Simulation summary

compound & space group & system & method & remark & calculated band gap [eV] & observed \\
\hline
LiSe$_8$ & C2/m, monoclinic & - & HSE06+D3(BJ) & - & 0.0 & - \\
CoFeRhSi & F-43m, cubic & +2% uniaxial strain along [001], other dimensions held & SCAN+rVV10 & - & 0.0 & - \\
Al4N3Sb & Cm & - & r²SCAN+D3(BJ) & - & 0.0 & - \\
CoNi$_3$ & C2/m, monoclinic & - & PBEsol+DMFT & - & 0.0 & - \\
CsRbMg2Sb2 & P4mm & - & GGA-PBEsol & - & 0.9 & - \\
B$_2$FeInO$_6$ & R-3, rhombohedral & - & DSH & not the ground state & 5.9 & - \\
LuScB2O6 & R-3 & +0.5% uniaxial strain along [0001] & GGA-PBEsol & - & 4.5 & - \\
Ga$_2$Ir & Immm, orthorhombic & on the lattice of IrAl2 & LDA & - & 0.0 & - \\
TlGaSSe & P63mc & +3.6% biaxial strain in the (0001) plane, other dimensions held & rVV10 & - & 0.2 & - \\
stannite-type Cu$_2$SiTe$_4$Zn & - & +0.75% uniaxial strain along [110] & GGA-PBEsol & doubtful: the gap is so narrow that the bands may be crossed or inverted & 0.1 & unstrained Cu2SiTe4Zn (stannite, I-42m): band gap = 1.47 eV (300 K, direct) \\
CsPdCl3 & C2/m & - & HSE06 & - & 3.2 & - \\
BaCuSn$_2$ & R-3m, rhombohedral & - & r²SCAN+SOC & - & 0.0 & - \\
BaMg$_2$S$_3$ & Immm, orthorhombic & - & DD-RSH-CAM & - & 3.4 & - \\
Cd$_4$Hg$_2$S$_3$Se$_2$Te & Cm, monoclinic & -3.6% biaxial strain in the (001) plane, other dimensions held & GW (G0W0@r²SCAN) & - & 0.8 & - \\
AsCa$_2$Cu$_2$Sb & P-6m2, hexagonal & +2.4% biaxial strain in the (10-10) plane & optB86b-vdW & - & 0.0 & - \\
CHf$_3$MoN$_3$ & Amm2, orthorhombic & - & GGA-PBEsol & - & 0.0 & - \\
Al$_2$BaO$_6$Sn & R-3, rhombohedral & - & GGA-PBEsol & - & 3.7 & - \\
open-framework silicon (Si24) & - & - & mBJ & - & 1.2 & band gap = 1.29 eV (powder, optical absorption edge) \\
post-perovskite CaO$_3$Pt & - & - & DD-r²SCANH & - & 3.3 & - \\
AuF$_3$ (gold trifluoride) & R-3m, rhombohedral & - & vdW-DF3-opt1 & - & 0.0 & - \\
Ba$_4$SSe$_3$ & Cmmm, orthorhombic & -2.4% biaxial strain in the (100) plane & HSE06 & - & 2.8 & - \\
BGaNSb & Pmc2$_1$, orthorhombic & - & HSE12 & - & 0.0 & - \\
Cu$_3$Ga$_2$Y & Cmmm, orthorhombic & on the lattice of YCu3Al2 & GGA-PBEsol & - & 0.0 & - \\
HgMg$_4$Se$_2$Te$_3$ & R3m, rhombohedral & - & HISS & - & 1.9 & - \\